Simulation summary

MACE-MPA-0 (machine-learned potential) predicts that intermetallic Ti<sub>6</sub>TaAl<sub>5</sub> [P2/m] has a lowest optical phonon at the zone centre (negative if imaginary) of 103.5 cm⁻¹.
r2SCAN gives Mo2FePt9 [P4/mmm] a magnetic moment of 0.65 μB per atom.
TPSS gives Cu<sub>2</sub>AgInTiSe<sub>4</sub> [P-42m] an electron effective mass of 0.82 electron masses.
EAM (force field) gives intermetallic TiPt<sub>2</sub>Al<sub>5</sub> [I4/mmm] (remark: doubtful: it relaxed to a cell whose proportions differ from the given one's by over 8%) a bulk modulus of 127 GPa.
HSE06 predicts that LuTaS<sub>4</sub> (lutetium tantalum sulfide) [P2/c] has a theoretical smallest direct gap of 1.883 eV and a median energy of the optical transitions of 5.045 eV.
WC gives intermetallic MnPd<sub>10</sub> [C2/m] a density of states within about 0.4 eV of the Fermi level of 1.408 states/eV per atom, a spin polarisation near the Fermi level of 8.45 % and a largest spin moment on one atom of 3.814 μB.
r2SCAN gives CaIrO3-type MgSiO<sub>3</sub> a shear modulus (Hill average) of 129.7 GPa, a Young's modulus (Hill average) of 326.7 GPa, a Poisson's ratio (Hill average) of 0.260, a longitudinal speed of sound in a polycrystal of 9.856 km/s and a transverse speed of sound in a polycrystal of 5.614 km/s. Experimentally, MgSiO3 (bridgmanite (perovskite)) has a shear modulus of 175 GPa (polycrystal, 298 K, Brillouin scattering). Experimentally, MgSiO3 (orthorhombic) has a Poisson's ratio of 0.216 (single crystal, 298 K, Hill average from single-crystal elastic constants, Brillouin scattering). Experimentally, MgSiO3 (perovskite, Pnma) has a longitudinal speed of sound of 10.94 km/s (298 K, isotropic average) and a transverse speed of sound of 6.69 km/s (298 K, isotropic average). Experimentally, MgSiO3 (phase not stated) has a Young's modulus of 90 GPa (ceramic).
r²SCAN+SOC gives Hf2NbMn3 [R-3m] a magnetic moment of 0.70 μB per atom.
HSE06 predicts that Zr2IrNi3Si4 [P-4m2] has a theoretical band gap of 0.00 eV.
PBEsol+DMFT gives Hf<sub>2</sub>Ir<sub>2</sub>Co<sub>2</sub>InPb [P-4m2] a theoretical band gap of 0.00 eV.
PBEsol+SOC predicts that intermetallic W<sub>2</sub>Ru<sub>7</sub>Co [P3m1] has a density of states within about 0.2 eV of the Fermi level of 0.903 states/eV per atom, a largest spin moment on one atom of 0.463 μB and a largest orbital moment on one atom, in size of 0.032 μB.
MACE-MPA-0 (machine-learned potential) predicts that Ti2Nb2C3 [R-3m] has an elastic constant C11 of 460.0 GPa, an elastic constant C12 of 184.7 GPa, an elastic constant C13 of 142.8 GPa, an elastic constant C33 of 388.6 GPa and an elastic constant C44 of -68.42 GPa.
MACE-MPA-0 (machine-learned potential) predicts that Cs3OsS4 [I4/mmm] (remark: doubtful: it relaxed to a cell whose proportions differ from the given one's by over 8%) has an elastic constant C44 of 2.47 GPa and a Poisson's ratio (Hill average) of 0.360.
LDA predicts that TiTaFePt [F-43m] (on the lattice of TiTaFeCo) has a density of states within about 0.2 eV of the Fermi level of 1.204 states/eV per atom, a mean Fermi velocity of 3.497 10⁵ m/s, a spin polarisation near the Fermi level of 3.81 % and a largest spin moment on one atom of 0.931 μB.
r2SCAN predicts that intermetallic Cu<sub>4</sub>Ga [I4/m] has a density of states within about 0.2 eV of the Fermi level of 0.289 states/eV per atom.
HSE06 gives Na<sub>2</sub>PbSiSe<sub>4</sub> [I-42m] an onset of strong absorption (10 per μm) of 2.363 eV, a refractive index at 589 nm of 2.798, a refractive index at 193 nm of 1.763 and an extinction coefficient at 193 nm of 1.446.
MACE-MPA-0 (machine-learned potential) gives intermetallic TiCu<sub>2</sub>Al<sub>4</sub> [R-3m] a lowest optical phonon at the zone centre (negative if imaginary) of 109.1 cm⁻¹.
HISS gives Ag<sub>2</sub>F<sub>3</sub> (silver fluoride) [P4/mmm] (remark: doubtful: the run may have ended in a false, metastable or unconverged electronic or spin state) a density of states within about 0.2 eV of the Fermi level of 0.238 states/eV per atom.
LDA gives intermetallic La<sub>2</sub>CuAu<sub>3</sub>Pb<sub>4</sub> [P-4m2] (remark: doubtful) a density of states within about 0.2 eV of the Fermi level of 0.384 states/eV per atom.
HSE06 predicts that CuInS<sub>2</sub> (copper indium sulfide) [Fdd2] (I-4 order) (remark: doubtful: it includes the strain energy of another functional's geometry) has an energy relative to the I-42d order of 0.008 meV/atom.
r2SCAN gives Hf<sub>2</sub>CN [C2/m] (at 4.5 GPa) a volume of 11.8 Å³ per atom.
PBEsol predicts that Ag3CuF8 [R-3m] has a volume of 12.5 Å³ per atom.
r²SCAN+D3(BJ) predicts that C13H10N4S5 [C2] (at 2 GPa) has a lowest optical phonon at the zone centre (negative if imaginary) of -35.37 cm⁻¹.
PBEsol gives CaCdAl<sub>4</sub>Ge<sub>2</sub> (calcium cadmium aluminum germanide) [R-3m] a formation energy of -0.13 eV per atom.
HSE06+BSE predicts that K<sub>2</sub>LiGaF<sub>6</sub> (potassium lithium gallium fluoride) [Fm-3m] (at 5 GPa) has a binding energy of the lowest direct exciton of 2.183 eV, an energy of the lowest bright exciton of 7.661 eV and a refractive index at 589 nm with excitons of 1.528.
r2SCAN gives ZrPd2NiSi4 [Pm] (+2.25% biaxial strain in the (100) plane) a longest distance from Zr to its first shell of neighbours of 3.268 Å and a strain normal to the (100) plane of -2.784 %.
PBEsol gives TaNb10 [C2/m] (+0.5% biaxial strain in the (001) plane) a volume of 17.5 Å³ per atom.
SevenNet-0 (machine-learned potential) gives intermetallic CaAg [Pm-3m] a volume of 25.7 Å³ per atom. Experiment gives CaAg (Cmcm) a volume of 27.22 Å³/atom (diffraction).
TM gives NbW<sub>3</sub>S<sub>4</sub>Se<sub>4</sub> [P-6m2] (-3% biaxial strain in the (0001) plane, other dimensions held) a theoretical band gap of 0.00 eV.
MS1 predicts that intermetallic Mg<sub>3</sub>CdHf<sub>4</sub>Pd<sub>6</sub> [Pm] (remark: doubtful: the average over energy may be far from the value at the Fermi level itself, and can even change the other way) has a density of states within about 0.4 eV of the Fermi level of 0.608 states/eV per atom.
PBEsol gives Ba<sub>3</sub>SrNb<sub>2</sub>O<sub>9</sub> (barium strontium niobium oxide) [P6<sub>3</sub>/mmc] a theoretical band gap of 3.49 eV.
r2SCAN predicts that In3Ga4BSb8 [P3m1] (-2.4% uniaxial strain along [11-20]) has a lattice constant a of 4.362 Å, a lattice constant c of 29.11 Å, a density of 5.661 g/cm³, a mean distance to the nearest neighbour of 2.625 Å, a shortest distance from Sb to its first shell of neighbours of 2.320 Å and a longest distance from Sb to its first shell of neighbours of 2.825 Å.